First-principles data

compound & symmetry & system & functional & result & expt. \\
\hline
Cs2TlTiCl6 & Fm-3m & Zr substituting for Ti, 1 in 4 & DFT-r2SCAN & lattice constant a 11.03 Å; mean distance from the doped site to its 6 nearest neighbours 2.463 Å; change in volume per atom 2.917 % & - \\
orthorhombic Pd$_2$Al & Pnma, No. 62 & point defect Cd$_\text{Al}$, substitution level 1/8 & DFT-PBEsol & lattice constant a 5.403 Å; lattice constant b 4.087 Å; lattice constant c 7.818 Å; mean distance from the doped site to its 10 nearest neighbours 2.734 Å; change in volume per atom 1.743 % & - \\
monoclinic ordered Ga$_{0.25}$Al$_{0.75}$Sb & Pm, No. 6 & point defect In$_\text{Ga}$, substitution level 1/4 & DFT-r2SCAN & lattice constant a 7.196 Å; lattice constant b 4.365 Å; lattice constant c 7.556 Å; mean distance from the doped site to its 4 nearest neighbours 2.809 Å; change in volume per atom 1.202 % & - \\
FeGeO3 clinopyroxene & C2/c & - & DFT-r2SCAN & lattice constant a 9.875 Å; lattice constant b 9.049 Å; lattice constant c 5.174 Å; density 5.179 g/cm³; mean distance to the nearest neighbour 1.810 Å; β of the conventional cell 101.8 ° & a = 9.787, b = 9.132, c = 5.195 Å (powder, X-ray diffraction, on the paper's own axes) \\
titanite-type CaGe$_2$O$_5$ & C2/c, No. 15 & point defect Bi$_\text{Ca}$, substitution level 1/4 & DFT-r2SCAN & lattice constant a 6.625 Å; lattice constant b 8.853 Å; lattice constant c 6.953 Å; mean distance from the doped site to its 7 nearest neighbours 2.520 Å; change in volume per atom 2.534 % & - \\
Sr5InGe2 & Fmmm & Pb substituting for In, 1 in 4 & DFT-r2SCAN & lattice constant a 11.75 Å; lattice constant b 11.75 Å; lattice constant c 16.28 Å; mean distance from the doped site to its 8 nearest neighbours 3.571 Å; change in volume per atom -0.448 % & - \\
orthorhombic RuAl$_6$ & Cmcm, No. 63 & point defect Sb$_\text{Al}$ (site 3 of 3), substitution level 1/24 & DFT-r2SCAN & lattice constant a 7.476 Å; lattice constant b 6.591 Å; lattice constant c 8.977 Å; mean distance from the doped site to its 11 nearest neighbours 2.953 Å; change in volume per atom 1.991 % & - \\
tetragonal Sc$_2$BiO$_2$ & I4/mmm, No. 139 & - & DFT-r2SCAN & lattice constant a 3.657 Å; lattice constant c 12.79 Å; density 6.422 g/cm³; mean distance to the nearest neighbour 2.342 Å; mean distance from Sc to its 4 nearest neighbours 2.076 Å & - \\
hexagonal Ni$_2$Ge & P6$_3$/mmc, No. 194 & point defect Cr$_\text{Ge}$, with 8.33% chromium & DFT-r2SCAN & lattice constant a 3.989 Å; lattice constant c 5.020 Å; mean distance from the doped site to its 11 nearest neighbours 2.541 Å; change in volume per atom 0.211 % & - \\
rhombohedral Sr$_4$MoO$_6$ & R$\bar{3}$c, No. 167 & point defect K$_\text{Sr}$ (6-fold site), substitution level 1/16 & DFT-r2SCAN & lattice constant a 9.798 Å; lattice constant c 11.99 Å; mean distance from the doped site to its 6 nearest neighbours 2.546 Å; change in volume per atom -0.003 % & - \\
orthorhombic PtAgCuAl$_3$ & Pmm2, No. 25 & point defect Zn$_\text{Cu}$, substitution level 1/4 & DFT-r2SCAN & lattice constant a 4.161 Å; lattice constant b 4.167 Å; lattice constant c 5.978 Å; mean distance from the doped site to its 8 nearest neighbours 2.597 Å; change in volume per atom 1.028 % & - \\
1T-SnS$_2$ & - & point defect Ru$_\text{Sn}$, substitution level 1/9 & r2SCAN+rVV10 & lattice constant a 3.649 Å; lattice constant c 5.876 Å; mean distance from the doped site to its 6 nearest neighbours 2.400 Å; change in volume per atom -2.151 % & - \\
tetragonal YZrN$_2$ & P4/mmm, No. 123 & point defect In$_\text{Y}$, substitution level 1/8 & DFT-r2SCAN & lattice constant a 3.335 Å; lattice constant c 4.708 Å; mean distance from the doped site to its 6 nearest neighbours 2.333 Å; change in volume per atom -0.783 % & - \\
SrSn2 & P-3m1 & Ga substituting for Sn, 1 in 18 & DFT-r2SCAN & lattice constant a 4.563 Å; lattice constant c 5.430 Å; mean distance from the doped site to its 3 nearest neighbours 2.768 Å; change in volume per atom -1.442 % & - \\
chalcopyrite CuGaTe$_2$ & I$\bar{4}$2d, No. 122 & - & DFT-r2SCAN & lattice constant a 6.030 Å; lattice constant c 12.02 Å & a = 6.024, c = 11.924 Å (X-ray diffraction) \\
monoclinic La$_5$Sn$_2$O$_{12}$ & C2/m, No. 12 & point defect Al$_\text{Sn}$, substitution level 1/4 & DFT-r2SCAN & lattice constant a 13.01 Å; lattice constant b 6.145 Å; lattice constant c 7.755 Å; mean distance from the doped site to its 6 nearest neighbours 1.930 Å; change in volume per atom -1.806 % & - \\